Computed values

Compound  Symmetry  System  measured  Theory  Volume [Å³/atom]
β-yttrium disilicate  -  -2% biaxial strain in the (001) plane  unstrained Y2Si2O7 (C2/m): volume = 12.92 Å³/atom (280 K, diffraction)  PBEsol  13
Al2BiLaO6  Imm2, orthorhombic  -1.5% uniaxial strain along [100]  -  LDA  10
NbRh2Zn  Fm-3m  -  -  HSEsol+SOC  14
CdMg3S4  R3m, rhombohedral  at 0.5 GPa  -  SevenNet-0 (machine-learned potential)  24
KLaO2  R-3m, rhombohedral  at 2.5 GPa  KLaO2 (R-3m) at ambient pressure: volume = 18.49 Å³/atom (diffraction)  PBEsol  18
Cd3Hg2Se5  I-4m2, tetragonal  -1% uniaxial strain along [100]  -  LDA  28
B2 NiAl  Pm-3m  -  volume = 11.96 Å³/atom (diffraction)  r2SCAN+rVV10  12
BaPb3Se6Sr2  C2/m, monoclinic  -  -  HSE06  31
HfLi4S4  I-42m, tetragonal  -  -  SevenNet-l3i5 (machine-learned potential)  22
Pb2AlTaO6  R-3  -  -  r²SCAN  12
Au2HgS3SnTe  Cm, monoclinic  -  -  r²SCAN  27
Pb2Se2SnTe  P-3m1, trigonal  -  -  rev-vdW-DF2  32